| Crystal | Symmetry | System | Functional | Remark | Result | observed |
|---|---|---|---|---|---|---|
| LuPtSi | Pnma | - | DFT-LDA | doubtful: it includes the strain energy of another functional's geometry | formation enthalpy -1.21 eV atom⁻¹ | - |
| Y6BiO12 | R-3 | (11-20) in-plane biaxial strain of -4.5% | r2SCAN meta-GGA | - | atomic volume 13.3 A^3/atom | - |
| Cu2HgBr2I2 | P1 | - | r2SCAN meta-GGA | - | formation enthalpy -0.47 eV atom⁻¹ | - |
| YAgS2 | P-3m1 | - | DFT-LDA | - | directionally averaged hole effective mass (harmonic mean) 0.348 m_0; modulus of rigidity (Hill average) 22.84 GPa; polycrystalline Young's modulus (Hill) 62.86 GPa; elastic constant C11 133.2 GPa; elastic constant C12 57.90 GPa | - |
| InGeS3 | P-31m | - | mTASK | - | directionally averaged hole effective mass (harmonic mean) 0.493 m_0 | - |
| BaAu3Si | R3m | - | PBEsol+D3 | - | electronic DOS in a window of about ±0.2 eV centered on the Fermi energy 0.306 states/eV per atom | - |
| Pb2Si3C3 | Pm | - | r2SCAN meta-GGA | - | electronic DOS in a window of about ±0.2 eV centered on the Fermi energy 0.274 states/eV per atom | - |
| Ga2Al2NSb3 | Cm | - | PET-OMat-S (machine-learned potential) | - | formation enthalpy -0.05 eV atom⁻¹ | - |
| La2Zn2AsSbO2 | P4mm | (001) in-plane biaxial strain of +2.4% | GAM | - | lowest optical phonon frequency at Γ (imaginary shown as negative) 36.47 cm-1 | - |
| Sr2CaPbTe4 | P2/m | - | HSE06 hybrid DFT | - | bulk modulus B 37 GPa | - |
| WHfSi2 | P21/m | - | r2SCAN meta-GGA | - | atomic volume 15.5 A^3/atom | - |
| CdI2-type SiS2 | P-3m1 | - | r2SCAN+D3(BJ) | - | lowest optical phonon frequency at Γ (imaginary shown as negative) 241.3 cm-1; lattice thermal conductivity at 300 K, averaged over x, y and z 25.66 W/(m K); κ_L (⊥ c, 300 K) 37.14 W/(m K); lattice contribution to the c-axis thermal conductivity at 300 K 2.703 W/(m K); average lattice thermal conductivity of the isotopically pure crystal at 300 K 26.03 W/(m K) | - |
| AuSiAs | R3m | under uniaxial strain of +3% in the [11-20] direction | r2SCAN meta-GGA | - | calculated direct band gap 1.458 eV | - |
| MgTe (magnesium telluride) | R3m | (0001)-plane biaxial strain: +1%, cell clamped out of plane | HSE06 hybrid DFT | - | calculated direct band gap 3.136 eV | unstrained MgTe (F-43m): band gap 3.5 eV (quoted in the Experimental column of Table 1) |
| Ba3Se2Te | P-3m1 | - | DFT (PBEsol) | - | atomic volume 37.2 A^3/atom | - |
| ZrAu3 | P6_3/mmc | - | AM05 | - | formation enthalpy -0.45 eV atom⁻¹ | - |
| fluorite ceria | - | (111) in-plane biaxial strain of +0.5% | HSE06 hybrid DFT | - | lowest optical phonon frequency at Γ (imaginary shown as negative) 265.1 cm-1 | - |
| ordered Si0.75Ge0.25SSe | P1 | - | r2SCAN+D3(BJ)-ATM | doubtful | directionally averaged hole effective mass (harmonic mean) 1.070 m_0 | - |
| HfNbFe | Imma | on the lattice of TaNbFe | HSE06 hybrid DFT | - | electronic DOS in a window of about ±0.2 eV centered on the Fermi energy 0.500 states/eV per atom | - |
| Cs2NaScH6 | Fm-3m | - | r2SCAN+D3(BJ) | without LO-TO splitting | highest-frequency Γ mode without LO–TO splitting 1340 cm-1 | - |
| ordered Ga2Si0.5Ge0.5Te | I-4 | - | DFT-LDA | - | directionally averaged hole effective mass (harmonic mean) 0.096 m_0; enthalpy of mixing ΔH_mix from the I-42d end members Ga2SiTe and Ga2GeTe 0.303 meV/atom | - |
| CsHSe | Ama2 | - | PET-MAD-S 1.6 (machine-learned potential) | - | atomic volume 33.2 A^3/atom | - |
| ZrS2 (zirconium disulfide) | Fd-3m | - | DFT-LDA | - | atomic volume 21.8 A^3/atom | - |
| Hf2Ta3MoC6 | P-3m1 | - | DFT (PBEsol) | - | bulk modulus B 313 GPa | - |
| CsRb2MgBr5 | Immm | (100) in-plane biaxial strain of +1.5% | r2SCAN+D3(BJ) | without LO-TO splitting | highest-frequency Γ mode without LO–TO splitting 261 cm-1 | - |
| 1T-niobium disulfide | P-3m1 | - | HSE06+D3(BJ) | - | electronic DOS in a window of about ±0.4 eV centered on the Fermi energy 0.400 states/eV per atom; maximum phonon frequency at Γ (simulation cell) 441.5 cm-1 | - |
| SrB2PtO6 | R-3 | (11-20) in-plane biaxial strain of +2% | HSE06 hybrid DFT | - | calculated E_g 3.93 eV | - |
| ordered Ga0.75Al0.25P0.25As0.75 | Pmm2 | - | r2SCAN meta-GGA | - | lowest optical phonon frequency at Γ (imaginary shown as negative) 73.13 cm-1 | - |
| Cd3PbSe4 | Pm-3m | - | HSE06 hybrid DFT | - | atomic volume 24.6 A^3/atom | - |
| BaMgO2 | P4/nmm | under 12 GPa | r2SCAN meta-GGA | - | atomic volume 13.7 A^3/atom | - |
| CdP2 | Pna21 | -0.5% uniaxial strain along [010] | evGW0@r2SCAN | - | calculated E_g 2.19 eV | unstrained CdP2 (phase not stated): band gap 2.02 eV |
| NiGe | I41/amd | - | GAM | - | calculated E_g 0.00 eV | - |